DFT results

Q: What does PBEsol give for tetragonal Co2LaSi2Y (P4mm, #99) (under 6 GPa pressure)?
A: The change in volume is -6.265 %.

Q: What does PBE+D3(BJ) give for rhombohedral As2GePb (R3m, #160)?
A: The density of states within about 0.2 eV of the Fermi level is 0.157 states/eV per atom and the mean Fermi velocity is 3.449 10⁵ m/s.

Task: estimate the LDA result for Sc2BiAlO6 (R3).
Answer: mean electron mass 0.90 electron masses

Task: estimate the PBE+U result for monoclinic CuF11Hf2Mn (C2/m, #12).
Answer: volume 14.8 Å³ per atom

Task: estimate the LAK result for rhombohedral CGePbSi (R3m, #160) (in the SnSiGeC lattice).
Answer: computed band gap 0.00 eV

Task: estimate the PBE+U result for SrMgCoF6 (P-31c).
Answer: largest spin moment on one atom 2.790 μB

Task: estimate the PBE result for monoclinic Ge2NiPt3Si2 (Pm, #6) (+2.4% biaxial strain parallel to (001)).
Answer: volume 15.7 Å³ per atom

Task: estimate the SevenNet-0 (machine-learned potential) result for Na2FeVO4 (C2/m).
Answer: bulk modulus 102 GPa

Q: What does LAK give for trigonal CrMoN3Ti (P3m1, #156) (under 6 GPa pressure)?
A: The net moment is 0.38 μB per atom.

Task: estimate the PET-OMat-S (machine-learned potential) result for monoclinic ordered CdS0.8Se0.2 (Cm, #8).
Answer: bulk modulus 51 GPa

Task: estimate the HSE06@PBE result for orthorhombic ordered Sn0.2Si0.8C (Imm2, #44) (+1% biaxial strain parallel to (001)).
Answer: computed band gap 1.83 eV

In the lab, MnO3Ti (R-3) shows a volume of 10.89 Å³/atom (diffraction).
Q: What does PET-OMat-S (machine-learned potential) give for ilmenite-type MnO3Ti?
A: The volume is 11.3 Å³ per atom.

Q: What does PBE give for tetragonal MoRu (P4/mmm, #123)?
A: The volume is 14.8 Å³ per atom.

Task: estimate the BLYP result for tetragonal Ba2O6SnTi (P4/mmm, #123) (-1% biaxial strain parallel to (001)).
Answer: volume 14.3 Å³ per atom

Task: estimate the CHGNet 0.3.0 (machine-learned potential) result for LaBiAl2O6 (I-42m) (+0.75% biaxial strain in the (001) plane).
Answer: volume 11.2 Å³ per atom

In experiments on H2Mg (P42/mnm), the volume is 10.27 Å³/atom (diffraction).
Q: What does r2SCAN give for cotunnite-type H2Mg?
A: The volume is 8.2 Å³ per atom.

Q: What does PBEsol give for a two-dimensional (2D) nanosheet of HfS4Sn (+3% uniaxial strain along the shortest lattice vector)?
A: The ionization potential is 6.61 eV.

Task: estimate the LDA result for monoclinic C5GeSnTi5 (Cm, #8).
Answer: density of states within about 0.4 eV of the Fermi level 0.337 states/eV per atom

Q: What does PBEsol give for LaScAl2O6 (Imm2) (+4.5% biaxial strain in the (010) plane)?
A: The energy relative to the unstrained cell is 43.97 meV/atom and the mean in-plane stress, positive in tension is 14.53 GPa.

Task: estimate the HSE06@PBE result for SnC (P63mc).
Answer: computed band gap 1.69 eV

Q: What does PBE give for rhombohedral ordered CaSe0.5Te0.5 (R-3m, #166) (-2% biaxial strain parallel to (10-10))?
A: The lattice constant c is 21.05 Å, the density is 4.139 g/cm³, the mean distance to the nearest neighbour is 3.019 Å, the shortest distance from Ca to its first shell of neighbours is 2.983 Å, the longest distance from Ca to its first shell of neighbours is 3.148 Å and the strain normal to the (10-10) plane is 1.404 %.

When unstrained CSi (F-43m) is measured, the volume is 10.35 Å³/atom (diffraction).
Task: estimate the Tersoff (force field) result for 3C-CSi (+3% biaxial strain parallel to (001)).
Answer: volume 10.7 Å³ per atom

Q: What does B3LYP give for trigonal Cu2InO4Sc (P-3m1, #164) (+1.5% biaxial strain parallel to (11-20))?
A: The computed smallest direct gap is 3.068 eV.

Q: What does vdW-DF give for tetragonal AsIn2N (P-4m2, #115) (-2% biaxial strain parallel to (001))?
A: The volume is 23.3 Å³ per atom.

Q: What does PBE give for tetragonal Cd8NiTb2 (P4/mmm, #123)?
A: The volume is 23.2 Å³ per atom.

Task: estimate the rev-vdW-DF2 result for rhombohedral O3SnZn (R3c, #161) (-2.4% biaxial strain parallel to (0001)).
Answer: volume 11.5 Å³ per atom

Q: What does MACE-MPA-0 (machine-learned potential) give for orthorhombic O8Si2SnTi (Cmmm, #65)?
A: The volume is 9.7 Å³ per atom.

Task: estimate the PBEsol result for orthorhombic GeO4Zr (Cmmm, #65).
Answer: static permittivity 24.4

Task: estimate the revPBE result for 1T-PdSe2 (under 3 GPa pressure).
Answer: density of states within about 0.2 eV of the Fermi level 0.407 states/eV per atom and mean Fermi velocity 5.738 10⁵ m/s

Q: What does revPBE+U+D4 give for Mg2ZnO3 (P-3m1) (+2% biaxial strain in the (0001) plane)?
A: The mean electron mass is 0.35 electron masses.

Q: What does CHGNet 0.3.0 (machine-learned potential) give for trigonal BaO2Zn (P3_121, #152) (biaxially strained by +1.5% in the (0001) plane, cell otherwise fixed)?
A: The energy relative to the unstrained cell is 4.020 meV/atom and the mean in-plane stress, positive in tension is 2.335 GPa.

Task: estimate the CHGNet 0.3.0 (machine-learned potential) result for NbCrN2 (Pmm2).
Answer: volume 9.8 Å³ per atom